| Crystal | Symmetry | System | experimental value | Method | Remark | Result |
|---|---|---|---|---|---|---|
| Sr2GaOsO6 | R-3m | - | - | r2SCAN+rVV10 | - | ΔHf -2.3 eV atom⁻¹ |
| LaPtSi2 | Cmcm | - | - | r2SCAN meta-GGA | - | ΔHf -1.1 eV atom⁻¹ |
| tetragonal NaBH4 | P42/nmc, tetragonal | - | - | r2SCAN meta-GGA | - | ΔE for H2 release 0.96 eV per molecule; first-step weight loss due to H2 release 5.77 % |
| tetragonal LiMnSbSe4 | I-4, tetragonal | - | - | r2SCAN meta-GGA | - | ρ_calc 4.41 g/cc; cohesion energy 3.11 eV atom⁻¹ |
| ThCr2Si2-type SrCo2P2 | I4/mmm, tetragonal | - | - | r2SCAN meta-GGA | - | ΔHf -0.8 eV atom⁻¹ |
| rhombohedral Cr4Se4Cl3F | R3m, rhombohedral | - | - | r2SCAN meta-GGA | - | volume 21 Å³/atom |
| Ga3MoO6 | R-3 | - | - | r2SCAN meta-GGA | - | volume 10 Å³/atom |
| rhombohedral sodium copper palladium bromide (NaCuPdBr6) | R3, rhombohedral | - | - | HSE06 hybrid DFT | - | theoretical Eg 0.9 eV |
| Pb2Sn3Te5 | R-3m | - | - | r2SCAN meta-GGA | - | magnetic moment 0.0 Bohr magnetons per atom |
| MnHfN2 | P3m1 | - | - | LDA+U | - | spin-spiral wave vector magnitude q from the generalized Bloch theorem 742 ° per nm |
| triclinic Fe4Br2Cl13 | P1, triclinic | - | - | r2SCAN+rVV10 | - | ρ_calc 2.98 g/cc; energy relative to competing phases 32 meV per atom; cohesion energy 3.04 eV atom⁻¹; DOS at EF 0.04 per eV per atom |
| rhombohedral calcium cadmium sulfide (CaCdS2) | R-3m, rhombohedral | - | - | HSE06 hybrid DFT | - | theoretical lowest direct bandgap 3.65 eV |
| cubic perovskite BaSnO3 | - | - | band gap 3.1 eV (perovskite) | an optimally tuned hybrid with spin-orbit coupling | - | theoretical Eg 3.2 eV |
| triclinic calcium iron oxide (Ca5Fe3O12) | P-1, triclinic | - | - | r2SCAN+U | the magnetic order is undecided | largest site-resolved magnetic moment 3.26 Bohr magnetons; μ0M 0.61 T; abs(P(EF)) 29 %; energy of the lowest non-ferromagnetic order relative to the ferromagnetic state 1 meV per magnetic atom |
| rhombohedral YOCl | - | - | YOCl (P4/nmm): volume 16.75 Å³/atom (diffraction) | r2SCAN+rVV10 | - | volume 19 Å³/atom |
| tetragonal Hf-Pd compound Hf2Pd | I4/mmm, tetragonal | - | - | r2SCAN meta-GGA | - | magnetic moment 0.0 Bohr magnetons per atom |
| rhombohedral LuOF | R-3m, rhombohedral | - | - | HSE06 hybrid DFT | - | ΔHf -4.0 eV atom⁻¹ |
| monoclinic cesium copper oxide (Cs4Cu2O3) | Cc, monoclinic | - | - | r2SCAN meta-GGA | - | ρ_calc 4.64 g/cc; cohesion energy 3.22 eV atom⁻¹ |
| trigonal lanthanum nickel hydride (LaNi5H6) | P3m1, trigonal | - | - | r2SCAN meta-GGA | the magnetic order is undecided | magnetic moment 0.1 Bohr magnetons per atom |
| BaHfP2 | R-3m | - | - | r2SCAN meta-GGA | - | ρ_calc 6.38 g/cc; energy relative to competing phases 14 meV per atom; cohesion energy 5.11 eV atom⁻¹; DOS at EF 0.12 per eV per atom |
| tetragonal Ba3Pd2O4Br2 | I4/mmm, tetragonal | - | - | HSE06 hybrid DFT | - | magnetic moment 0.0 Bohr magnetons per atom |
| monoclinic Lu2ZrO3F4 | C2, monoclinic | - | - | r2SCAN meta-GGA | - | volume 12 Å³/atom |
| LiV2O4 | Fd-3m | - | - | r2SCAN+U | - | ΔHf -2.5 eV atom⁻¹ |
| tetragonal Li2Mg4NiMnO8 | I4/mmm, tetragonal | - | - | r2SCAN+rVV10 | - | largest site-resolved magnetic moment 2.67 Bohr magnetons; μ0M 0.42 T; energy of the lowest non-ferromagnetic order relative to the ferromagnetic state 37 meV per magnetic atom |
| K2NbCl6 | P21/c | - | - | r2SCAN meta-GGA | - | ρ_calc 2.49 g/cc; energy relative to competing phases -44 meV per atom; cohesion energy 3.68 eV atom⁻¹ |
| monoclinic potassium silver copper fluoride (KAgCuF6) | C2/c, monoclinic | - | - | r2SCAN meta-GGA | - | ΔHf -1.9 eV atom⁻¹ |
| monoclinic NaCrPO4 | C2/c, monoclinic | bands: r2scan | - | r2SCAN meta-GGA | - | frontier d-electron bandwidth W 2.15 eV; largest hopping integral in the frontier d bands 0.178 eV; spread of the on-site energies of the frontier d orbitals 1.21 eV |
| cubic K2PdBr6 | - | - | - | r2SCAN meta-GGA | - | magnetic moment 0.0 Bohr magnetons per atom |
| orthorhombic SrGeOTeSe | P212121, orthorhombic | - | - | HSE06+D3 | - | volume 24 Å³/atom |
| hexagonal YHSe | P-62m, hexagonal | - | - | GGA-PBE | - | volume 18 Å³/atom |
| tetragonal rubidium chromium fluoride (RbCr2F6) | P4122, tetragonal | - | - | r2SCAN+U | the magnetic order is undecided | magnetic moment 0.8 Bohr magnetons per atom |
| trigonal Hf2N2Se | P-3m1, trigonal | - | - | r2SCAN meta-GGA | - | volume 15 Å³/atom |